Calculated properties

At the r²SCAN+rVV10 level, Li1 O3 V1 (C2/c) shows a density of 3.55 g/cm³ and a cohesive energy of 5.52 eV/atom. Measurements on it find a density of 3.005 g/cm³ (single crystal, Archimedes).
At the r²SCAN level, B1 Li9 N4 (C2/c) shows an energy of formation of -0.63 eV per atom.
At the the learned potential PET-MAD, at its own relaxed structure and not DFT's level, Ba1 Ga3 Pt2 (Cmcm) shows a volume by a learned potential of 21.99 Å³ per atom, a formation energy by a learned potential of -0.670 eV per atom and an energy above rivals by a learned potential of 172 meV per atom.
According to r²SCAN, Sc1 Zr3 (P63/mmc) has an energy of formation of -0.01 eV per atom.
According to r²SCAN+U, Fe1 Mg4 O5 (Cm) has a computed band gap of 1.13 eV.
At the r²SCAN+D4 level, (C6H4O2)(Cl2) (P-1) shows a density of 1.50 g/cm³ and an energy above competing phases of 408 meV/atom.
At the r²SCAN level, Cs9 I7 (C2/m) shows a density of 3.23 g/cm³ and a cohesive energy of 2.45 eV/atom.
According to r²SCAN+rVV10, Eu2 O4 Si1 (C2221) has an energy of formation of -3.23 eV per atom.
At the r²SCAN+rVV10 level, ordered AgTe0.5S1.5 (Cc) shows a shear modulus of 12 GPa and a Young's modulus of 32 GPa.
According to HSE, elpasolite Cs2LiLaBr6 (Fm-3m) has a computed least direct gap of 5.39 eV, a density of 4.01 g/cm³ and an energy above competing phases of 20 meV/atom. In the lab, Cs2LiLaBr6 (elpasolite, Fm-3m) shows a density of 4.1 g/cm³ (approximate value, Ce-doped).
At the GGA-PBE level, chalcopyrite NaPN2 (I-42d) shows a net moment of 0.00 μB per atom.
At the r²SCAN level, Heusler Co2TaAl shows a largest atomic moment of 1.18 μB, a magnetisation of 0.45 T, a size of the spin polarisation at Fermi level of 100 % and a lead of parallel spins over the best other order of 126 meV per magnetic atom. In the lab, it shows an ordered moment of 0.75 μB (for Co) and a saturation moment per atom of 0.375 μB.
At the GGA-PBE level, cubic perovskite ThTaN3 shows a volume of 13.4 Å³ per atom.
According to r²SCAN, K1 O2 Yb1 (R-3m) has a density of 6.59 g/cm³, an energy above competing phases of -171 meV/atom and a cohesive energy of 4.92 eV/atom. Measurements on K1 O2 Yb1 (R-3m) find a density of 6.61 g/cm³ (α-NaFeO2 type, X-ray density).
According to r²SCAN, Cu3 O8 Pb2 Sm1 Sr2 (P4/mmm) (remark: 4f moments left out) has a largest atomic moment of 0.50 μB, a magnetisation of 0.00 T and a lead of parallel spins over the best other order of -64 meV per magnetic atom.
At the r²SCAN level, LiBaSF (P4/nmm) shows an energy of formation of -2.76 eV per atom.
At the r²SCAN level, CrSnOsO6 (P42nm) shows a largest atomic moment of 2.31 μB, a magnetisation of 0.00 T and a lead of parallel spins over the best other order of -51 meV per magnetic atom.
According to r²SCAN+rVV10, Tl2HgI4 (Ama2) has a volume of 39.3 Å³ per atom.
According to GGA-PBE, S5 Sn1 Tb2 (Pbam) has a volume of 21.2 Å³ per atom. Measurements on it find a volume of 20.64 Å³/atom (293 K, diffraction).
At the r²SCAN+rVV10 level, cubic SrF2 (Fm-3m) shows a volume of 16.0 Å³ per atom. When it is measured, the volume is 15.54 Å³/atom (diffraction).
At the GGA-PBE level, Cl1 Gd3 Mn1 (P3m1) shows a computed band gap of 0.00 eV.
At the r²SCAN level, Ag1 F3 Hg1 (R3c) shows a density of 8.34 g/cm³, an energy above competing phases of 32 meV/atom and a cohesive energy of 2.59 eV/atom.
At the GGA-PBE level, Bi3 Cd4 Na1 (R-3m) shows a volume of 31.8 Å³ per atom.
According to r²SCAN+rVV10, Cl2 Pd1 (R-3m) has a density of 4.50 g/cm³, an energy above competing phases of 68 meV/atom and a cohesive energy of 3.00 eV/atom. In experiments on Cl2 Pd1 (phase not stated), the cohesive energy is 2.83 eV per atom (heats of formation). In experiments on Cl2 Pd1 (rhombic, Pnnm), the density is 4 g/cm³.